A substitutional Au impurity at the Mg site (12-fold site) in Mg₂In (space group P-62m, #189) (16.7% Au doping) was studied in DFT (PBEsol), where its unit-cell parameter a equals 8.233 Å, its c equals 3.299 Å, its ⟨d⟩ from the doped site to its 12 NNs equals 3.032 Å and its lattice volume change on a per-atom basis equals -4.144 %. Al2Cu (space group P2/m) was studied in DFT (PBEsol), where its V/N equals 14 Å^3/atom. When Al2Cu (I4/mcm) is measured, the volume is 14.96 Å³/atom (diffraction).